At the PBEsol+D3 level, CuC2N3 (copper(I) dicyanamide) (#63) (remark: doubtful) shows a harmonic mean of the directional hole effective masses of 1.079 m_0.
According to r²SCAN, ordered Sn0.25Ge0.75 (#115) has a D(E) averaged from about 0.2 eV below to about 0.2 eV above EF of 0.032 states/eV per atom.
According to rVV10, C8H18N4O6 (#14) (pressurized to 2 GPa) has a V/N of 7.5 A^3/atom. Measurements on C8H18N4O6 (P21/c) at ambient pressure find a volume of 9.10 Å³/atom (300 K, diffraction).
At the v2-sregTM level, Cu1 Ni4 Sn1 (#12) shows a D(E) averaged from about 0.2 eV below to about 0.2 eV above EF of 0.813 states/eV per atom.
According to r²SCAN, cubic perovskite SrNbO3 (#221) has a lattice parameter a of 4.039 angstrom, a ρ of 5.761 g/cm3, a mean nearest-neighbour distance of 2.187 angstrom, a distance from oxygen to the closest atom in its first coordination shell of 2.019 angstrom and a maximum first-shell bond length around oxygen of 2.019 angstrom. As measured, it has a = 4.023 Å (cubic perovskite).
At the SevenNet-0 (machine-learned potential) level, Y3Zn2Ga (P-3m1) (+2.4% biaxial strain in the (0001) plane) shows a V/N of 23.5 A^3/atom.
At the MEAM (force field) level, Co1 Fe3 Ni12 (#123) shows a wavenumber of the lowest-lying optical phonon at the Brillouin zone centre (negative if imaginary) of 80.01 cm⁻¹.
At the r²SCAN level, ZnTiF6 (Fm-3m) (at 16 GPa) shows a V/N of 13.0 A^3/atom.